Formula; Space group; System; Functional; Remark; Result; lab value
Fe4Co3Pd; I4_1/amd; -; PBEsol; -; "lattice constant a 5.748 angstrom; unit-cell edge length c 11.25 angstrom; ρ 9.054 g/cc; mean distance to the closest neighbouring atom 2.435 angstrom; minimum atomic pair distance r_min 2.408 angstrom"; -
LaCuO3; Ama2; -; r²SCAN; -; "lattice constant a 5.424 angstrom; b-axis lattice constant 12.74 angstrom; unit-cell edge length c 4.024 angstrom"; -
LiYMo3O8; P3m1; N-on-O substitution (next to 1 Li), 1 in 24; r²SCAN; -; "lattice constant a 5.781 angstrom; unit-cell edge length c 5.187 angstrom; average distance from the impurity site to its closest neighbour 1.957 angstrom; relative variation of the volume per atom 0.246 %"; -
Fe8Al3; R-3m; -; PBEsol; -; "lattice constant a 4.016 angstrom; unit-cell edge length c 27.16 angstrom; ρ 6.930 g/cc; mean distance to the closest neighbouring atom 2.415 angstrom; minimum atomic pair distance r_min 2.391 angstrom"; -
W4CoCuAl10; P4/mmm; Mo-on-W substitution (next to 8 Al and 4 Co), 25% Mo; r²SCAN; -; "lattice constant a 3.759 angstrom; unit-cell edge length c 16.38 angstrom; mean dopant-site bond length (CN = 12) 2.697 angstrom; relative variation of the volume per atom 0.072 %"; -
orthorhombic strontium stannate; Pnma; Br-on-O substitution (4-fold site), 1 in 24; r²SCAN; -; "lattice constant a 5.758 angstrom; b-axis lattice constant 8.448 angstrom; unit-cell edge length c 5.763 angstrom; mean dopant-site bond length (CN = 2) 2.535 angstrom; relative variation of the volume per atom 5.737 %"; -
LuLaO2; R-3m; -; r²SCAN; -; "lattice constant a 3.396 angstrom; unit-cell edge length c 18.08 angstrom; ρ 9.543 g/cc; mean distance to the closest neighbouring atom 2.376 angstrom; minimum atomic pair distance r_min 2.262 angstrom"; -
BeSe; P4/nmm; P substituting for Se, 1 in 16; r2SCAN+D3(BJ); -; "lattice constant a 3.614 angstrom; unit-cell edge length c 5.479 angstrom; mean dopant-site bond length (CN = 4) 2.135 angstrom; relative variation of the volume per atom -2.905 %"; -
ReCr2O6; P4_2/mnm; -; r²SCAN; -; "lattice constant a 4.517 angstrom; unit-cell edge length c 9.012 angstrom; ρ 6.977 g/cc; mean distance to the closest neighbouring atom 1.926 angstrom; minimum atomic pair distance r_min 1.901 angstrom"; a = 4.542, c = 8.917 Å (X-ray powder diffraction)
Fe2O3; R-3c; W substituting for Fe, 1 in 16; PBEsol; -; "lattice constant a 4.771 angstrom; unit-cell edge length c 13.75 angstrom; mean dopant-site bond length (CN = 6) 1.948 angstrom; relative variation of the volume per atom 7.558 %"; -
silver indium selenide; Pna2_1; -; HSE06; -; "lattice constant a 7.392 angstrom; b-axis lattice constant 8.688 angstrom; unit-cell edge length c 7.057 angstrom; ρ 5.578 g/cc; mean distance to the closest neighbouring atom 2.614 angstrom; minimum atomic pair distance r_min 2.593 angstrom"; AgInSe2 (chalcopyrite, I-42d): density 5.81 g/cm³ (X-ray)
Zr4GaAl; P4/mcc; -; r²SCAN; -; "lattice constant a 6.756 angstrom; unit-cell edge length c 5.439 angstrom"; -
LaPtGa2; -; film, in (001) orientation,, about 9 Å thick (on the ordered crystal's own axes); PBEsol; -; "lattice constant a 4.330 angstrom; b-axis lattice constant 17.92 angstrom; mean distance to the closest neighbouring atom 2.645 angstrom; separation of the outermost nuclei along the surface normal 6.624 angstrom"; -
TiTe4; P4/mcc; -; PBEsol; -; "lattice constant a 6.440 angstrom; unit-cell edge length c 6.676 angstrom; ρ 6.695 g/cc; mean distance to the closest neighbouring atom 2.846 angstrom; mean interatomic distance between titanium and its 8 nearest neighbouring atoms 2.846 angstrom"; -
Hf2ScPdCu2Zn3; Amm2; -; PBEsol; doubtful; "lattice constant a 3.318 angstrom; b-axis lattice constant 12.19 angstrom; unit-cell edge length c 7.053 angstrom; mean interatomic distance between hafnium and its 13 nearest neighbouring atoms 2.915 angstrom"; -
Cs2Tl3Br5; C2/m; S-on-Br substitution (next to 2 Tl), 1 in 15; HSE06; -; "lattice constant a 17.21 angstrom; b-axis lattice constant 4.911 angstrom; unit-cell edge length c 12.36 angstrom; mean dopant-site bond length (CN = 2) 2.745 angstrom; relative variation of the volume per atom -1.626 %"; -
In6AsSb5; C2; Sn-on-As substitution, 1 in 4; r²SCAN; -; "lattice constant a 6.499 angstrom; b-axis lattice constant 19.48 angstrom; unit-cell edge length c 6.495 angstrom; mean dopant-site bond length (CN = 4) 2.788 angstrom; relative variation of the volume per atom 0.494 %"; -
Ge8S3Se5; Pm; Sb substituting for S (site 2 of 3), 1 in 6; r2SCAN+rVV10; -; "lattice constant a 4.386 angstrom; b-axis lattice constant 3.782 angstrom; unit-cell edge length c 22.20 angstrom; mean dopant-site bond length (CN = 3) 2.859 angstrom; relative variation of the volume per atom 1.502 %"; -
Ga4SnSb2Te; I-42m; As-on-Te substitution, 1 in 4; r²SCAN; -; "lattice constant a 6.112 angstrom; unit-cell edge length c 12.34 angstrom; mean dopant-site bond length (CN = 4) 2.504 angstrom; relative variation of the volume per atom -1.994 %"; -
Pt2Ag; I4_1/amd; -; PBEsol; -; "lattice constant a 5.207 angstrom; unit-cell edge length c 7.388 angstrom; ρ 16.52 g/cc; mean distance to the closest neighbouring atom 2.753 angstrom; mean interatomic distance between silver and its 16 nearest neighbouring atoms 3.090 angstrom"; -
Pb2CdSeTe2; P3m1; Sb-on-Te substitution (next to 6 Pb), 1 in 8; r²SCAN; -; "lattice constant a 4.411 angstrom; unit-cell edge length c 10.81 angstrom; mean dopant-site bond length (CN = 6) 3.137 angstrom; relative variation of the volume per atom -0.852 %"; -
Ca5NbN4F2; Amm2; -; r²SCAN; -; "lattice constant a 6.990 angstrom; b-axis lattice constant 9.607 angstrom; unit-cell edge length c 5.785 angstrom"; -
RuAl2; Fddd; Sr-on-Ru substitution, 1 in 8; r²SCAN; -; "lattice constant a 4.821 angstrom; b-axis lattice constant 8.221 angstrom; unit-cell edge length c 8.957 angstrom; mean dopant-site bond length (CN = 10) 2.866 angstrom; relative variation of the volume per atom 7.629 %"; -
12H-cadmium iodide; P-3m1; -; HSE06+D3; -; "lattice constant a 4.275 angstrom; unit-cell edge length c 42.33 angstrom; ρ 5.445 g/cc; mean distance to the closest neighbouring atom 3.001 angstrom; mean spacing of neighbouring layers 7.056 angstrom"; CdI2 (α (C6), P-3m1): density 5.67 g/cm³
Ru2Rh; P-3m1; -; r²SCAN; -; "lattice constant a 2.702 angstrom; unit-cell edge length c 12.88 angstrom"; -
ordered In0.625Ga0.375P0.5As0.5; R3m; -; r²SCAN; -; "lattice constant a 4.129 angstrom; unit-cell edge length c 81.23 angstrom"; -
CoCu2Al2; I4mm; Ni-on-Co substitution, 1 in 5; r²SCAN; -; "lattice constant a 2.961 angstrom; unit-cell edge length c 13.97 angstrom; mean dopant-site bond length (CN = 14) 2.651 angstrom; relative variation of the volume per atom 0.264 %"; -
Sn6AsTe3S2; C2/m; Ti-on-Sn substitution (site 1 of 2), 1 in 18; PBEsol; -; "lattice constant a 7.365 angstrom; b-axis lattice constant 12.74 angstrom; unit-cell edge length c 7.327 angstrom; mean dopant-site bond length (CN = 6) 2.704 angstrom; relative variation of the volume per atom 0.087 %"; -
Zr2TiSe6; P-3m1; In-on-Zr substitution, 1 in 8; r2SCAN+D3(BJ); -; "lattice constant a 3.715 angstrom; unit-cell edge length c 18.24 angstrom; mean dopant-site bond length (CN = 6) 2.730 angstrom; relative variation of the volume per atom -0.350 %"; -
K2B2S7; P-1; -; HSE06; -; "lattice constant a 6.949 angstrom; b-axis lattice constant 8.294 angstrom; unit-cell edge length c 10.57 angstrom"; -
Sr2MoAlO6; Fm-3m; Ta-on-Mo substitution, 1 in 4; r²SCAN; -; "lattice constant a 7.752 angstrom; mean dopant-site bond length (CN = 6) 1.981 angstrom; relative variation of the volume per atom 0.670 %"; -
MgScCuZn; F-43m; -; r²SCAN; -; lattice constant a 6.437 angstrom; -